CeP5O14 (P1): calculated and measured properties

Volume: lab: 13.53 Å³/atom (diffraction) | calculated: r²SCAN+U 13.74 Å³/atom; DFT-r2SCAN 13.73 Å³/atom